spinel MgV2O4, double counting: following, kelvin: 600 / PBEsol+DMFT at 600 K, paramagnetic / paramagnetic DFT+DMFT gap: 0.5 eV / largest screened local moment along one axis from paramagnetic DMFT: 1.9 μ_B / largest single-axis instantaneous local moment from dynamical mean-field theory: 2.14 μ_B
Ruddlesden-Popper Sr2FeO4, double counting: following, kelvin: 600 / PBEsol+DMFT at 600 K, paramagnetic / paramagnetic DFT+DMFT gap: 0.0 eV / largest screened local moment along one axis from paramagnetic DMFT: 3.8 μ_B / largest single-axis instantaneous local moment from dynamical mean-field theory: 3.93 μ_B
KCrCl3 (P2/m, No. 10), double counting: following, kelvin: 600 / PBEsol+DMFT at 600 K, paramagnetic / paramagnetic DFT+DMFT gap: 2.6 eV / largest screened local moment along one axis from paramagnetic DMFT: 4.0 μ_B / largest single-axis instantaneous local moment from dynamical mean-field theory: 4.03 μ_B
Tl3V2Br9 (P63/mmc, No. 194), double counting: following, kelvin: 600 / PBEsol+DMFT at 600 K, paramagnetic / paramagnetic DFT+DMFT gap: 0.4 eV / largest screened local moment along one axis from paramagnetic DMFT: 2.1 μ_B / largest single-axis instantaneous local moment from dynamical mean-field theory: 2.32 μ_B
CrRuCl6 (P-31m, No. 162), double counting: following, kelvin: 600 / PBEsol+DMFT at 600 K, paramagnetic / paramagnetic DFT+DMFT gap: 0.6 eV / largest screened local moment along one axis from paramagnetic DMFT: 3.0 μ_B / largest single-axis instantaneous local moment from dynamical mean-field theory: 3.20 μ_B
SrCoGe2O6 (R3, No. 146), double counting: following, kelvin: 600 / PBEsol+DMFT at 600 K, paramagnetic / paramagnetic DFT+DMFT gap: 4.1 eV / largest screened local moment along one axis from paramagnetic DMFT: 2.9 μ_B / largest single-axis instantaneous local moment from dynamical mean-field theory: 2.90 μ_B
CoB2O4 (I-4, No. 82), double counting: following, kelvin: 600 / PBEsol+DMFT at 600 K, paramagnetic / paramagnetic DFT+DMFT gap: 5.3 eV / largest screened local moment along one axis from paramagnetic DMFT: 2.9 μ_B / largest single-axis instantaneous local moment from dynamical mean-field theory: 2.90 μ_B
RbMnGa2O5 (Ama2), double counting: following, kelvin: 600 / PBEsol+DMFT at 600 K, paramagnetic / paramagnetic DFT+DMFT gap: 2.8 eV / largest screened local moment along one axis from paramagnetic DMFT: 4.0 μ_B / largest single-axis instantaneous local moment from dynamical mean-field theory: 4.04 μ_B
Ba4Fe3TiO12 (Im-3, No. 204), double counting: following, kelvin: 600 / PBEsol+DMFT at 600 K, paramagnetic / paramagnetic DFT+DMFT gap: 0.5 eV / largest screened local moment along one axis from paramagnetic DMFT: 3.8 μ_B / largest single-axis instantaneous local moment from dynamical mean-field theory: 3.97 μ_B
ZnCr2O4 (Fd-3m, No. 227), double counting: following, kelvin: 600 / PBEsol+DMFT at 600 K, paramagnetic / paramagnetic DFT+DMFT gap: 3.0 eV / largest screened local moment along one axis from paramagnetic DMFT: 2.9 μ_B / largest single-axis instantaneous local moment from dynamical mean-field theory: 3.05 μ_B
Ca3Fe3O8 (Cm, No. 8), double counting: following, kelvin: 600 / PBEsol+DMFT at 600 K, paramagnetic / paramagnetic DFT+DMFT gap: 0.5 eV / largest screened local moment along one axis from paramagnetic DMFT: 4.6 μ_B / largest single-axis instantaneous local moment from dynamical mean-field theory: 4.62 μ_B
spinel CoCr2O4 (Fd-3m, No. 227), double counting: following, kelvin: 600 / PBEsol+DMFT at 600 K, paramagnetic / paramagnetic DFT+DMFT gap: 2.4 eV / largest screened local moment along one axis from paramagnetic DMFT: 2.9 μ_B / largest single-axis instantaneous local moment from dynamical mean-field theory: 3.06 μ_B [observed: CoCr2O4 (Fd-3m): band gap 2.5 eV (single crystal, 10 K, optical conductivity onset from reflectivity)]